formula & space group & case & theory & remark & result & measured \\
\hline
ScBaSiF & P4/nmm & -1.5% biaxial strain in the (100) plane & GGA-PBEsol & - & volume 23.7 Å³ per atom & - \\
AlRbSiO₄ & I-4 & - & vdW-DF-cx & - & theoretical minimum vertical band gap 4.575 eV & - \\
Sr₂SH₂ & P-3m1 & - & GGA-PBEsol & - & Debye temperature from elastic constants 350.8 K & - \\
Nb3W2 & R-3m & - & DFT-LDA & - & theoretical band gap 0.00 eV & - \\
L12 Co₃Ti & - & -1.5% biaxial strain in the (001) plane & MEAM (force field) & - & volume 11.5 Å³ per atom & unstrained Co3Ti (Pm-3m): volume 11.80 Å³/atom (diffraction) \\
MgPb2Se3 & P-3m1 & +1.2% biaxial strain in the (0001) plane & GGA-PBEsol & - & volume 26.0 Å³ per atom & - \\
IrO2 & P42/mnm & +2% uniaxial strain along [100] & SevenNet-0 (machine-learned potential) & - & volume 11.0 Å³ per atom & unstrained IrO2 (P42/mnm): volume 10.68 Å³/atom (diffraction) \\
Cs2KInBr4 & P2/m & - & PET-OMAD-S (machine-learned potential) & - & incompressibility 16 GPa & - \\
V3Se & Pm-3n & on the lattice of Nb3Se & PBEsol+DMFT & - & largest screened d-shell local moment in the paramagnetic phase 0.379 Bohr magnetons; max. instantaneous d moment 2.061 Bohr magnetons; quasi-particle mass in units of the bare band mass 1.465 & - \\
Zn₂Hg₂CdSe₅ & I-4m2 & -1% biaxial strain in the (001) plane & vdW-DF-cx & - & energy relative to the unstrained structure 0.779 meV atom⁻¹; direction-averaged in-plane stress σip (positive for tension) -0.438 GPa & - \\
BaMgAu2Ga2 & P-3m1 & - & MGGAC & - & D(E) averaged from about 0.2 eV below to about 0.2 eV above EF 0.418 states/eV per atom & - \\
α-SnS & - & -0.75% biaxial strain in the (001) plane & CAM-B3LYP & - & theoretical band gap 3.84 eV & unstrained SnS (orthorhombic layered, Pnma): band gap 1.15 eV (80 K, optical absorption) \\
LiO & C2/m & at 3 GPa & DD-r2SCANH & - & theoretical band gap 7.17 eV & LiO (P63/mmc) at ambient pressure: optical gap 3.0 eV (powder, 295 K, UV/Vis diffuse reflectance) \\
Fe₂BaPAs & Fmm2 & - & r²SCAN & - & volume 18.6 Å³ per atom & - \\
KLiCdTe2 & I-4m2 & - & TASK & - & average electron effective mass 0.26 m_0 & - \\
C₂HgN₂ & I-42d & - & r2SCAN+D3(BJ) & without LO-TO splitting & highest phonon wavenumber at q = 0 (without LO–TO splitting) 2266 1/cm & highest zone-centre phonon 2194 cm⁻¹ (infrared spectroscopy) \\
rock-salt TiC & Fm-3m & +0.5% uniaxial strain along [110] & r²SCAN & without LO-TO splitting & highest phonon wavenumber at q = 0 (without LO–TO splitting) 514 1/cm & - \\
SnSc₃O & Pm-3m & - & DFT-LDA & - & formation enthalpy -1.79 eV/atom & - \\
InZrLu₂O & P4/mmm & on the lattice of Y2ZrInO & AM05 & - & D(E) averaged from about 0.2 eV below to about 0.2 eV above EF 0.734 states/eV per atom & - \\
Al₂Cu₃Y & P6/mmm & - & optB88-vdW & - & volume 16.3 Å³ per atom & - \\
ordered InP₀.₅Sb₀.₅ & Cm & - & r2SCAN+SOC & - & volume 30.1 Å³ per atom & - \\
SnOsNbLi & F-43m & - & SCAN & - & reciprocal of the direction-averaged inverse hole effective mass 0.467 m_0 & - \\
Sb₂SeSTe & Cc & - & DFT-LDA & doubtful: it relaxed to a cell whose proportions differ from the given one's by over 8% & incompressibility 23 GPa & - \\
Mn₂TbSi₂ & I4/mmm & - & GGA-PBEsol & not the ground state & volume 15.0 Å³ per atom & - \\